Simulation summary

| formula | symmetry | case | functional | remark | result | lab value |
|---|---|---|---|---|---|---|
| In3GaSe3S | P3m1, #156 | at 2 GPa | rVV10 | - | lowest optical phonon at the zone centre (negative if imaginary) 23.74 cm⁻¹ | - |
| In2Ga2NAs3 | R3m, #160 | - | r2SCAN | doubtful: it includes the strain energy of another functional's geometry | energy of formation -0.25 eV/atom | - |
| In3GaPSb3 | Pmm2, #25 | - | PET-OMAD-S (machine-learned potential) | - | shear modulus (Hill average) 22.17 GPa; Young's modulus (Hill average) 57.42 GPa | - |
| gamma-silicon nitride | Fd-3m, #227 | at 1.5 GPa | PET-OMAD-S (machine-learned potential) | - | enthalpy relative to the P31c structure 55.64 meV/atom | - |
| Zr3SiO8 | Pmmm, #47 | on the lattice of Zr3TiO8 | r2SCAN | - | calculated smallest direct gap 1.928 eV | - |
| Sc6Lu2CN | Fm-3m | - | PET-OMat-S (machine-learned potential) | without LO-TO splitting | top optical phonon 310 cm-1 | - |
| wurtzite ZnSe | P63mc | +1.6% uniaxial strain along [0001] | HSE06@PBE | - | calculated band gap 2.05 eV | unstrained ZnSe (wurtzite, P63mc): band gap = 2.8 eV (0 K, direct) |
| iron monosilicide | P6_3/mmc, #194 | started as wurtzite | r2SCAN | doubtful: it includes the strain energy of another functional's geometry | energy relative to the P213 structure 549.1 meV/atom | - |
| MnFe2Ni9 | P4/mmm, #123 | +1% biaxial strain in the (001) plane | PBEsol | - | density of states within about 0.4 eV of the Fermi level 0.852 states/eV per atom; spin polarisation near the Fermi level -35.10 %; largest spin moment on one atom 3.238 μB; energy relative to the unstrained cell 1.727 meV/atom; mean in-plane stress, positive in tension 2.567 GPa | - |
| cubic aluminum phosphide | - | - | r2SCAN | - | shear modulus (Hill average) 52.01 GPa; Young's modulus (Hill average) 131.1 GPa; elastic constant C11 137.9 GPa; elastic constant C12 67.49 GPa; elastic constant C44 67.57 GPa | - |
| Ag2InGaSe4 | I-4, #82 | -2.4% biaxial strain in the (110) plane | PBEsol | - | energy relative to the unstrained cell 7.922 meV/atom; mean in-plane stress, positive in tension -1.982 GPa | - |
| InGa2AlS6 | R3, #146 | - | LDA | - | calculated band gap 0.94 eV | - |
| Pb3SnTe4 | P4/mmm, #123 | +1.2% biaxial strain in the (001) plane | AM05 | - | mean electron mass 0.12 m_e | - |
| Cu3Te2 | P4mm, #99 | - | r2SCAN+D4 | - | density of states within about 0.2 eV of the Fermi level 0.374 states/eV per atom | - |
| CaFCl | P6_3/mmc, #194 | +1.5% uniaxial strain along [1-100] | PET-OMAD-S (machine-learned potential) | - | energy relative to the unstrained cell 0.769 meV/atom; uniaxial stress, positive in tension 0.899 GPa | - |
| palladium | Fm-3m, #225 | - | PBE | - | elastic constant C44 65.37 GPa; Poisson's ratio (Hill average) 0.381; longitudinal speed of sound in a polycrystal 4.474 km/s; transverse speed of sound in a polycrystal 1.962 km/s; elastic Debye temperature 265.4 K | C44 = 70.77 GPa (single crystal, 220 K), Poisson's ratio = 0.39 (polycrystal, 295 K), longitudinal speed of sound = 4.54 km/s (fcc, 293 K), transverse speed of sound = 1900 m/s (fcc), Debye temperature = 274 K (bulk value) |
| CdZn2SSe2 | P3m1, #156 | at 0.5 GPa | PBEsol | - | lowest optical phonon at the zone centre (negative if imaginary) 40.73 cm⁻¹ | - |
| hafnium titanate | P-4m2, #115 | - | PBEsol | - | volume 10.2 Å³/atom | - |
| molybdenum sulfide selenide | P-3m1, #164 | +1.2% biaxial strain in the (0001) plane | PBE+D3(BJ) | without LO-TO splitting | top optical phonon 436 cm-1 | MoSeS (Janus 2H-type monolayer, P3m1): highest zone-centre phonon = 444 cm⁻¹ (monolayer, 10 K, Raman) |
| gold | Im-3m, #229 | - | PBEsol | doubtful | density 19.17 g/cm³; mean distance to the nearest neighbour 2.809 Å; mean distance from the Au site to its 8 nearest neighbours 2.809 Å | Au (Fm-3m): density = 19.32 g/cm³ (cast) |
| AuMnS2 | R-3m, #166 | - | PET-OMat-S (machine-learned potential) | - | elastic constant C44 25.00 GPa; highest zone-centre vibration of the computed cell 410.8 cm⁻¹; Poisson's ratio (Hill average) 0.319; longitudinal speed of sound in a polycrystal 4.220 km/s; transverse speed of sound in a polycrystal 2.177 km/s; elastic Debye temperature 278.0 K | - |
| GeBi2Se2Te2 | - | 2D form, +1% uniaxial strain in its plane, at right angles to a shortest lattice vector | r2SCAN | doubtful | ionization energy 4.57 eV | - |
| Ca2MgH4Sb2O10 | P-1, #2 | - | MACE-MPA-0 (machine-learned potential) | - | lowest optical phonon at the zone centre (negative if imaginary) 86.30 cm⁻¹ | - |
| Hf2SSe2Te | - | 2D form | PBEsol | doubtful | density of states within about 0.2 eV of the Fermi level 0.111 states/eV per atom | - |
| SiGe | P6_3mc, #186 | - | PBE | doubtful: the gap is so narrow that the bands may be inverted | mean electron mass 0.25 m_e | - |
| MoSeO4 | Cmmm | - | PET-OMat-S (machine-learned potential) | not the ground state; without LO-TO splitting | top optical phonon 643 cm-1 | - |
| half-Heusler ZrCoBi | - | -1% uniaxial strain along [001] | MACE-MPA-0 (machine-learned potential) | - | volume 19.9 Å³/atom | - |
| Ti5C2N3 | I4/mmm, #139 | +0.5% biaxial strain in the (110) plane | optB86b-vdW | - | density of states within about 0.2 eV of the Fermi level 0.343 states/eV per atom | - |
| beta-cobalt | - | - | MEAM (force field) | - | shear modulus (Hill average) 88.49 GPa; Young's modulus (Hill average) 230.6 GPa; elastic constant C11 279.9 GPa; elastic constant C12 152.3 GPa; elastic constant C44 110.2 GPa | Young's modulus = 199.7 GPa (β (fcc), 298 K), C11 = 225 GPa (298 K), C12 = 160 GPa (298 K), C44 = 92 GPa (298 K); Co (P63/mmc): shear modulus = 77.47 GPa (averaged experimental value referred to 0 K) |
| KBiPb2O6 | I-42m, #121 | - | MACE-MPA-0 (machine-learned potential) | - | lowest optical phonon at the zone centre (negative if imaginary) -183.7 cm⁻¹ | - |
| Be2BVO6 | R3, #146 | - | PBEsol | doubtful | mean electron mass 3.43 m_e | - |
| indium arsenide | P6_3/mmc, #194 | - | r2SCAN | - | energy of formation -0.11 eV/atom | InAs (F-43m): formation enthalpy = -58.6 kJ/mol (298 K) |